DFT results

With DFT-PBE, we obtain for CdCoDy4 (space group #216) a cell parameter a of 13.42 Å.

Calculations on ordered W0.5Mo0.5S0.25Se1.75 (space group #156) (-2.4% isotropic strain within the (0001) plane) with PBE+D3(BJ) yield a cell parameter a of 3.185 Å, a unit cell dimension c of 25.59 Å, a density of 8.456 g/cm3, an average distance from each atom to its closest neighbor of 2.498 Å, a d_min(S–first shell) of 2.398 Å and a maximum first-shell S–neighbour separation r_max of 2.398 Å.

In experiments on NiK2As2 (Cmcm), a = 6.606, b = 13.867, c = 5.745 Å (diffraction, on the paper's own axes). Calculations on NiK2As2 (space group #63) with DFT (LDA) yield a cell parameter a of 6.404 Å, a b-axis length of 13.53 Å, a unit cell dimension c of 5.614 Å, a density of 3.917 g/cm3, an average distance from each atom to its closest neighbor of 2.672 Å and a d_min(K–first shell) of 3.123 Å.

With DFT-PBEsol, we obtain for SnTiCa2O6 (space group #87) (at 8 gigapascals) a cell parameter a of 5.367 Å, a unit cell dimension c of 7.860 Å, a density of 5.027 g/cm3, an average distance from each atom to its closest neighbor of 2.024 Å and a mean bond length between the Ca site and its 12 nearest neighbours of 2.735 Å.

Calculations on B2NP (space group #187) with rev-vdW-DF2 yield a cell parameter a of 2.922 Å, a unit cell dimension c of 6.687 Å, a density of 2.236 g/cm3 and an average distance from each atom to its closest neighbor of 1.687 Å.

Measurements on unstrained NbN (phase not stated) find a density of 8.4 g/cm³ (298 K). Measurements on unstrained NbN (δ (NbN II), hexagonal, P63/mmc) find a = 2.968, c = 5.535 Å (X-ray powder diffraction). Calculations on δ′-NbN (uniaxially strained by +3% along [0001]) with DFT-PBEsol yield a cell parameter a of 2.939 Å, a unit cell dimension c of 5.671 Å, a density of 8.367 g/cm3, an average distance from each atom to its closest neighbor of 2.211 Å, a d_min(Nb–first shell) of 2.211 Å and a maximum first-shell Nb–neighbour separation r_max of 2.211 Å.

Experimentally, LiMgBi (F-43m) has a = 6.73 Å (MgAgAs type). With DFT (LDA), we obtain for half-Heusler LiMgBi (space group F-43m) a cell parameter a of 6.668 Å, a density of 5.381 g/cm3 and an average distance from each atom to its closest neighbor of 2.888 Å.

With DFT-PBEsol, we obtain for Zn2CdO3 (space group #8) (uniaxially strained by +1% along [010]) a cell parameter a of 12.33 Å, a b-axis length of 3.353 Å, a unit cell dimension c of 7.941 Å, a density of 6.116 g/cm3, an average distance from each atom to its closest neighbor of 1.999 Å and a d_min(Zn–first shell) of 1.933 Å.

Calculations on ordered Ge0.5Sn0.5BrI (space group #160) (uniaxially strained by -1.2% along [1-100]) with rev-vdW-DF2 yield a cell parameter a of 4.219 Å, a unit cell dimension c of 40.07 Å, a density of 4.841 g/cm3, an average distance from each atom to its closest neighbor of 2.985 Å, a d_min(I–first shell) of 3.018 Å and a maximum first-shell I–neighbour separation r_max of 3.165 Å.

Calculations on ordered PbS0.25Se0.5Te0.25 (space group #47) with DFT-PBEsol yield a cell parameter a of 4.322 Å, a b-axis length of 6.178 Å, a unit cell dimension c of 8.670 Å, a density of 8.222 g/cm3 and an average distance from each atom to its closest neighbor of 3.016 Å.

Calculations on In2PtLi (space group #225) with DFT-PBE yield a cell parameter a of 6.613 Å, a density of 9.912 g/cm3 and an average distance from each atom to its closest neighbor of 2.864 Å.

Calculations on ordered Ge1.5Si1.5N4 (space group #174) (+2% isotropic strain within the (0001) plane) with DFT-PBEsol yield a cell parameter a of 7.990 Å, a unit cell dimension c of 2.971 Å, a density of 4.187 g/cm3, an average distance from each atom to its closest neighbor of 1.783 Å, a d_min(Ge–first shell) of 1.833 Å and a maximum first-shell Ge–neighbour separation r_max of 1.881 Å.

With DFT-PBE, we obtain for Sc2GaN3 (space group P-3m1) (-0.75% biaxial strain in the (0001) plane) a cell parameter a of 3.137 Å, a unit cell dimension c of 7.613 Å, a density of 5.160 g/cm3, an average distance from each atom to its closest neighbor of 2.201 Å, a d_min(Sc–first shell) of 2.222 Å and a maximum first-shell Sc–neighbour separation r_max of 2.241 Å.

Calculations on Mo3TaS6Se2 (space group #44) with PBE+D3(BJ) yield a cell parameter a of 3.225 Å, a b-axis length of 24.25 Å, a unit cell dimension c of 5.582 Å, a density of 6.229 g/cm3, an average distance from each atom to its closest neighbor of 2.431 Å and a d_min(S–first shell) of 2.398 Å.

With DFT-PBEsol, we obtain for ordered In0.75Ga0.25P0.25As0.75 (space group #25) (uniaxially strained by -0.75% along [100]) a cell parameter a of 4.158 Å, a b-axis length of 4.196 Å, a unit cell dimension c of 11.93 Å, a density of 5.342 g/cm3, an average distance from each atom to its closest neighbor of 2.542 Å and a d_min(Ga–first shell) of 2.483 Å.

Calculations on Mn2YGe2C (space group #123) (spin-polarized, FM) with DFT-PBE yield a cell parameter a of 3.924 Å, a unit cell dimension c of 5.452 Å, a density of 7.044 g/cm3 and an average distance from each atom to its closest neighbor of 2.255 Å.

Calculations on ordered Zr0.5Ti0.5I4 (space group #5) (-1% isotropic strain within the (100) plane) with r2SCAN+D3(BJ) yield a cell parameter a of 13.59 Å, a b-axis length of 8.193 Å, a unit cell dimension c of 6.951 Å, a density of 4.955 g/cm3, an average distance from each atom to its closest neighbor of 2.715 Å and a d_min(I–first shell) of 2.574 Å.

Calculations on ordered Ge0.5Si0.5O2 (space group #18) (+2.4% isotropic strain within the (100) plane) with DFT-PBEsol yield a cell parameter a of 4.122 Å, a b-axis length of 4.757 Å, a unit cell dimension c of 5.330 Å, a density of 5.234 g/cm3, an average distance from each atom to its closest neighbor of 1.825 Å and a d_min(O–first shell) of 1.797 Å.

Measurements on ThB12 (UB12 type, Fm-3m) find a = 7.612 Å (powder, prepared at 65 kbar, X-ray diffraction). Calculations on ThB12 (space group Fm-3m) (-1.2% biaxial strain in the (111) plane) with DFT-r2SCAN yield a cell parameter a of 7.545 Å, a density of 5.595 g/cm3, an average distance from each atom to its closest neighbor of 1.817 Å, a d_min(B–first shell) of 1.724 Å, a maximum first-shell B–neighbour separation r_max of 1.806 Å and an ε_zz (z normal to the (111) plane) of 0.283 %.

When SnF2 (P212121) is measured, a = 4.989, b = 5.139, c = 8.478 Å (diffraction, on the paper's own axes). With rev-vdW-DF2, we obtain for orthorhombic SnF2 (remark: doubtful) a cell parameter a of 4.736 Å.

Calculations on Hf3W4Si5 (space group #8) (-0.75% isotropic strain within the (001) plane) with DFT-PBE yield a cell parameter a of 10.56 Å, a b-axis length of 4.407 Å, a unit cell dimension c of 8.582 Å, a density of 11.74 g/cm3, an average distance from each atom to its closest neighbor of 2.537 Å and a d_min(Hf–first shell) of 2.697 Å.

Calculations on Ti3SrBa2O9 (space group #65) (at 5 gigapascals) with DFT-PBEsol yield a cell parameter a of 5.543 Å, a b-axis length of 16.61 Å, a unit cell dimension c of 3.915 Å, a density of 5.988 g/cm3, an average distance from each atom to its closest neighbor of 2.113 Å and a d_min(Ti–first shell) of 1.945 Å.

In experiments on Al3Ti (tetragonal, I4/mmm) at ambient pressure, a = 3.849 Å. In experiments on Al3Ti (I4/mmm) at ambient pressure, the density is 3.4 g/cm³. With DFT-PBEsol, we obtain for D022 Al3Ti (at 3 gigapascals) a cell parameter a of 3.784 Å, a unit cell dimension c of 8.480 Å, a density of 3.523 g/cm3, an average distance from each atom to its closest neighbor of 2.676 Å, a d_min(Ti–first shell) of 2.676 Å and a maximum first-shell Ti–neighbour separation r_max of 2.842 Å.

With DFT-PBEsol, we obtain for Sn2FeMn5 (space group #38) (uniaxially strained by +1% along [010]) a cell parameter a of 4.213 Å, a b-axis length of 5.423 Å, a unit cell dimension c of 9.252 Å, a density of 8.924 g/cm3, an average distance from each atom to its closest neighbor of 2.483 Å and a d_min(Sn–first shell) of 2.684 Å.